Calculated properties

When TaIr4Al3 (P4/mmm) is calculated with r2SCAN meta-GGA, the Fermi velocity (RMS average) is 4.56 10⁵ m/s, the plasma frequency for light polarized along a is 5.84 eV, the unscreened plasma frequency along b is 5.84 eV and the ω_p,c is 1.29 eV. When As4Ce2Zn (#115) is calculated with r2SCAN+rVV10 (remark: the magnetic order is undecided), the total magnetic moment per atom is 0.0 μB per atom. We ran full matrix elements in PBEsol, on HSE06's bands on Ga2MgN4Sn (#121) and found that its hole mobility calculated with full matrix elements is 57 cm²/(V s). We ran Boltzmann equation in r2SCAN+rVV10 on AlSiCN (Pmn21) (temperature: 300) and found that its direction-averaged lattice contribution to the thermal conductivity at room temperature from Boltzmann transport theory at the r2SCAN level is 262.36 W m⁻¹ K⁻¹, its r2SCAN BTE phonon thermal conductivity κ_ph in the direction of poorest heat conduction at room temperature is 240.49 W m⁻¹ K⁻¹, its highest-to-lowest directional ratio of lattice thermal conductivity κ_l at room temperature obtained by solving the BTE with r2SCAN force constants is 1.26, its average relative linewidth ⟨Γ/ω⟩ at room temperature from the r2SCAN phonon Boltzmann equation is 0.17 % and its fraction of the phonon thermal conductivity carried by interband tunneling at room temperature (r2SCAN BTE) is 0.04 %. We ran HSE06 hybrid DFT on CdGeO6Te (#149) and found that its calculated minimum direct band gap is 4.25 eV and its calculated SOC-corrected band gap is 3.77 eV. We ran r2SCAN, for the best-conducting or the mean polarisation on CuGeSc (#189) (remark: above a zero of ε1 at 0.49 eV that is too damped to count) and found that its energy ħω_pl of the lowest plasma resonance (highest-conductivity or mean polarisation) is 15.97 eV. When an AlIn7P8(100) slab (#216) is calculated with r2SCAN+rVV10, the surface formation energy is 1.1 J/m². We ran r2SCAN+rVV10 on the (130) surface of Hf2ZrN4 (Cmcm) and found that its surface formation energy is 2.0 J/m². We ran HSE06, on the structure from r2SCAN on Ag2S2SeSn (#36) and found that its optical dielectric constant ε_∞ calculated with HSE06 is 6.90. When chalcopyrite zinc silicon diphosphide is calculated with r2SCANh, the calculated electronic band gap is 2.0 eV. Experimentally, it has a band gap of 2.07 eV (chalcopyrite). We ran r2SCAN, for the best-conducting or the mean polarisation on Sc2Te (#62) (remark: above a zero of ε1 at 0.64 eV that is too damped to count) and found that its energy ħω_pl of the lowest plasma resonance (highest-conductivity or mean polarisation) is 15.89 eV. When the (210) surface of TlAs (F-43m) is calculated with r2SCAN meta-GGA, the ionization energy is 4.4 eV. We ran r2SCAN meta-GGA on AgCO3 (#15) and found that its V/N is 12 A^3/atom. We ran DFT-LDA on a Cr11Mo5(11-1) slab (#6) (without spin polarization) and found that its surface formation energy is 3.5 J/m². When Ga4NP3 (#38) is calculated with r2SCAN+rVV10, the bulk modulus is 101 GPa. When Zr4Zn2O (C2/m) is calculated with phonons alone in r2SCAN, at 300 K, the r2SCAN electron mean free path at room temperature, including any spin-orbit correction is 1.8 nm and the ρ_ph(300 K) is 84.48 μΩ-cm. When Ga3Ni12Sn (#229) is calculated with r2SCAN meta-GGA, the V/N is 11 A^3/atom. We ran r2SCAN meta-GGA on MgNi4Al3 (R-3m) and found that its ΔE_f is -0.5 eV per atom. We ran r2SCAN+rVV10 on MgIn2Bi (P4/mmm) and found that its V/N is 26 A^3/atom. We ran r2SCAN+DMFT at 600 K with a fixed double counting on FeGaGe (Fddd) (double counting: fixed, kelvin: 600, wavelength: 633) and found that its PM-phase bandgap E_g in the DMFT calculation of optical spectra is 0.0 eV, its DMFT reflectance at 633 nm is 53 %, its α_DMFT(λ = 633 nm) is 56.8 per μm, its conductivity spectral weight from 0 to 0.5 eV in DMFT, normalised to its band-theory value is 86 %, its solar absorptance α_s of the smooth metallic surface (DMFT) is 44 % and its visible light transmittance of a 10 nm metal film (DMFT) is 17 %. We ran HSE06+D3 on Hg4Te5Zn (#160) and found that its V/N is 32 A^3/atom. When a PPd5Zn(112) slab (#123) is calculated with r2SCAN meta-GGA, the surface formation energy is 1.4 J/m². When a B4NbSm(0001) slab (#191) is calculated with r2SCAN meta-GGA, the electron work function is 3.2 eV. We ran TASK on Cu2GeSe4Sr (#40) and found that its calculated TASK band gap indirectness (E_dir − E_g) is 0.16 eV. We ran r2SCAN+rVV10 on orthorhombic dicobalt silicide and found that its V/N is 10 A^3/atom. When Co2Si (Pnma) is measured, the volume is 10.89 Å³/atom (diffraction). We ran r2SCAN+D4 on zirconium(I) bromide (#166) and found that its volumetric mass density is 5.57 g/cm³, its energy above the lowest-energy combination of other phases is -47 meV atom⁻¹ and its electronic DOS g(E_F) is 0.15 per eV per atom. We ran r2SCAN meta-GGA on Ce2ThO6 (Immm) and found that its r2SCAN-BTE κ_l ∥ a at room temperature is 9.70 W m⁻¹ K⁻¹, its r2SCAN lattice thermal conductivity κ_L in the b direction at room temperature from the phonon Boltzmann equation is 9.45 W m⁻¹ K⁻¹, its κ_ph ∥ c (300 K, BTE, r2SCAN) is 8.53 W m⁻¹ K⁻¹, its phonon mean-free-path at a normalised accumulated thermal conductivity of 0.5 at room temperature (Peierls–Boltzmann equation, r²SCAN) is 14.7 nm, its direction-averaged phonon thermal conductivity of the isotopically pure crystal at room temperature from the Boltzmann transport equation with r2SCAN is 9.23 W m⁻¹ K⁻¹ and its four-phonon scattering fraction for heat-carrying modes at room temperature from the Boltzmann transport equation with r2SCAN is 4.1 %. When Pb2YSbO6 (Fm-3m) is calculated with r2SCAN, harmonic, the highest zone-centre mode frequency from r²SCAN, neglecting LO–TO splitting is 806 1/cm, the largest imaginary phonon frequency (r2SCAN, given as negative, 0 if none) is -175 1/cm, the softest optical mode frequency at the Γ point (r2SCAN, negative for an unstable mode) is -175 1/cm, the r²SCAN maximum phonon frequency ω_max is 806 1/cm, the lowest cell-doubling phonon frequency (r2SCAN, negative if imaginary) is -167 1/cm and the r2SCAN ω_tilt of the octahedra (imaginary shown as negative) is -175.1 1/cm. When CoNiSi4 (#123) is calculated with r2SCAN meta-GGA, the photon-energy span of the hyperbolic band is 0.00 eV, the chroma C* is 9, the lightness index L* is 65.5, the CIELAB a* is -2, the CIE 1976 colour parameter b* is -8 and the smallest principal plasma frequency ħω_p is 5.54 eV. When AlB8Hf3 (#191) is calculated with r2SCAN meta-GGA, the phonon-limited resistivity at room temperature along the most conductive direction (r2SCAN) is 10.47 μΩ-cm, the resistivity ratio of the least conductive to the most conductive direction at the r2SCAN level is 1.52, the phonon-limited resistivity at 77 K from the Ziman formula (r2SCAN) is 0.83 μΩ-cm, the r2SCAN relative temperature coefficient of the electron-phonon resistivity, d(ln ρ)/dT, at room temperature is 0.511 % per K, the τ_Drude (300 K, r2SCAN) is 25.2 fs and the unscreened plasma frequency ω_p from the r²SCAN functional is 4.05 eV. When Dy3TaO7 (C2221) is calculated with r2SCAN0, of the electrons alone, at long wavelengths, the birefringence Δn is 0.037 and the index of refraction is 1.961. We ran r2SCAN+rVV10 on lithium yttrium tetraphosphate (#15) and found that its V/N is 12 A^3/atom.